Computed values

Formula, Symmetry, Theory, Remark, Result, experimental value
SnLaNaS4, P4_122, r2SCAN, -, calculated Eg^dir 2.13 eV, -
Ga2Ca, Imma, r2SCAN, -, heat of formation -0.58 eV atom⁻¹, "Ga2Ca (P63/mmc): formation enthalpy = -116 kJ/mol (give or take 0.05, at 298 K, by liquid-gallium solution calorimetry)"
α-cristobalite aluminum orthophosphate, -, r2SCAN, -, high-frequency dielectric constant ε∞ (r2SCAN) 2.11, "AlPO4 (P3221): electronic permittivity = 2.35 (along c, optical value quoted from Weber's handbook)"
T′-neodymium copper oxide, I4/mmm, PBE, 4f levels left out, calculated band gap 0.00 eV, -
ErAl3(BO3)4, R32, PBE, -, density 4.37 g/cc; energy relative to the most stable decomposition products 4 meV/atom, -
Pt3In4, C2/m, "a learned potential, on a structure that the potential relaxed and DFT didn't", -, "mean atomic volume of the structure optimised with a machine-learned potential and not with DFT 20.14 Å^3/atom; MLIP formation energy (MLIP-relaxed structure, no DFT relaxation) -0.446 eV atom⁻¹; energy relative to competing phases from a machine-learning potential, on a geometry optimized with the potential but not with DFT 94 meV/atom", -
Ni3Mn2Ge3, P6_3/mcm, PBEsol, -, atomic volume 13.1 Å^3/atom, -
aluminium metaborate, P2_1/c, r2SCAN+rVV10, -, bulk modulus K 77 GPa, -